{"formula": "AuHS", "sg": "Aem2", "case": "two-dimensional crystal, 1L", "xc": "HSE06+D3", "cleavage energy Ecl [J m⁻²]": 0.33}
{"formula": "ordered Sb2Se0.5Te2.5", "sg": "Cm", "case": "neutral Te vacancy (site 1 of 5), 30-site supercell, all Δμ = 0 relative to the elemental phases", "xc": "rVV10", "formation enthalpy [eV]": 1.44}
{"formula": "Ag4Al7", "sg": "P1", "case": "Zn substituting for Ag (site 2 of 4), 1 in 12", "xc": "HSE06", "remark": "doubtful", "substitutional energy [eV]": 0.01}
{"formula": "TaW8", "sg": "I4/mmm", "xc": "r2SCAN", "a-axis length [angstrom]": 9.545, "length of lattice vector c [angstrom]": 3.180}
{"formula": "ordered Cd0.4Zn0.6Se0.1S0.3Te0.6", "sg": "Cm", "xc": "PET-MAD-S 1.6+D3(BJ) (machine-learned potential)", "polycrystalline shear wave velocity [km s⁻¹]": 1.908, "Debye temperature from elastic wave velocities [K]": 212.2}
{"formula": "gallium(II) selenide", "sg": "P-6m2", "case": "Cd atom occupying a Se lattice site (site 2 of 2), substituted fraction x = 1/16", "xc": "PET-OMat-S (machine-learned potential)", "remark": "doubtful: it includes the strain energy of another functional's geometry", "substitutional energy [eV]": 2.85}
{"formula": "Fe", "sg": "Fm-3m", "xc": "PBEsol", "a-axis length [angstrom]": 3.402, "ρ [g/cc]": 9.418, "mean distance to the closest neighbouring atom [angstrom]": 2.406, "average distance between Fe and its 12 nearest neighbours [angstrom]": 2.406, "expt.": "Fe (Fm-3m): a = 3.577 Å (nanostructure); Fe (bcc, Im-3m): density 7.8 g/cm³"}
{"formula": "MgPd4Sb", "sg": "C2/m", "case": "neutral Pd on the Mg site, 36-site supercell, all Δμ = 0 relative to the elemental phases", "xc": "r2SCAN", "remark": "doubtful: it includes the strain energy of another functional's geometry", "formation enthalpy [eV]": 1.10}
{"formula": "ZrOTe", "sg": "P4/nmm", "case": "two-dimensional crystal, 1L", "xc": "r2SCAN+rVV10", "calculated min. direct gap [eV]": 1.257}
{"formula": "Mo3Ni2N", "sg": "P4132", "case": "neutral C interstitial, 24-atom cell", "xc": "r2SCAN+rVV10", "remark": "doubtful: the average over energy may be far from the value at the Fermi level itself, and can even change the other way", "density of electronic states g(E) within roughly 0.4 eV on either side of the Fermi level [states/eV per atom]": 0.527}
{"formula": "perovskite lanthanum indate", "case": "Rh atom occupying an In lattice site, substituted fraction x = 1/8", "xc": "HSE06", "substitutional energy [eV]": 1.60}
{"formula": "YAgSe2 (11-20) surface", "sg": "P-3m1", "case": "4.0 Å thick film", "xc": "HISS", "calculated min. direct gap [eV]": 2.717}
{"formula": "CdI2-type titanium ditelluride", "xc": "r2SCAN+rVV10", "a-axis length [angstrom]": 3.783, "length of lattice vector c [angstrom]": 6.605, "expt.": "a = 3.777, c = 6.498 Å (diffraction)"}
{"formula": "Sc3RuPt2", "sg": "P4/mmm", "case": "(110) surface, 9.3 Å film", "xc": "HSE06", "calculated bandgap [eV]": 0.00}
{"formula": "SrCu3Si2 (10-10) surface", "sg": "P6_3/mmc", "case": "10.4 Å thick film", "xc": "optPBE-vdW", "workfunction [eV]": 4.17}
{"formula": "PdNiP (100) surface", "sg": "P4/nmm", "case": "14.3 Å thick film", "xc": "HSE06", "density of electronic states g(E) within roughly 0.2 eV on either side of the Fermi level [states/eV per atom]": 0.310}
{"formula": "LiBaBiI3Cl3", "sg": "P1", "xc": "SevenNet-l3i5 (machine-learned potential)", "Debye temperature from elastic wave velocities [K]": 120.4}
{"formula": "TaNb2Si6", "sg": "C222", "xc": "PBEsol", "density of electronic states g(E) within roughly 0.4 eV on either side of the Fermi level [states/eV per atom]": 0.313, "shear modulus (VRH average) [GPa]": 149.0, "Young's modulus (Voigt–Reuss–Hill average) [GPa]": 354.7, "highest Γ-point phonon frequency of the simulation cell [cm-1]": 402.6, "Voigt-Reuss-Hill Poisson ratio ν_VRH": 0.191, "speed of sound (longitudinal, polycrystalline) [km s⁻¹]": 7.526}
{"formula": "VNiGe (110) surface", "sg": "Pnma", "case": "9.3 Å thick film", "xc": "r2SCAN+rVV10", "density of electronic states g(E) within roughly 0.2 eV on either side of the Fermi level [states/eV per atom]": 0.883}
{"formula": "MgAg2SiS4 (100) surface", "sg": "I-42m", "case": "11.0 Å thick film", "xc": "HSE06", "surface energy [J m⁻²]": 0.66}
{"formula": "Hf2Cr3Si", "sg": "P6_3/mmc", "case": "Ge atom occupying a Si lattice site, doped with 16.7% germanium", "xc": "MS0", "density of electronic states g(E) within roughly 0.4 eV on either side of the Fermi level [states/eV per atom]": 0.852}
{"formula": "Sn3GeO8", "sg": "Immm", "case": "(001) surface, 10.0 Å film", "xc": "LDA", "calculated bandgap [eV]": 0.92}
{"formula": "alpha-copper gallium oxide", "case": "Re atom occupying a Ga lattice site, doped with 25% rhenium", "xc": "AM05", "remark": "doubtful: the moment doesn't fit the electron count, so bands are partly filled on this k-mesh", "total magnetic moment per cell [Bohr magnetons]": 2.141, "largest on-site spin moment [Bohr magnetons]": 1.629}
{"formula": "Zr3RhCu2Al3", "sg": "P31m", "case": "neutral B in an interstitial position, periodic cell with 27 atoms", "xc": "PBEsol", "density of electronic states g(E) within roughly 0.4 eV on either side of the Fermi level [states/eV per atom]": 0.650}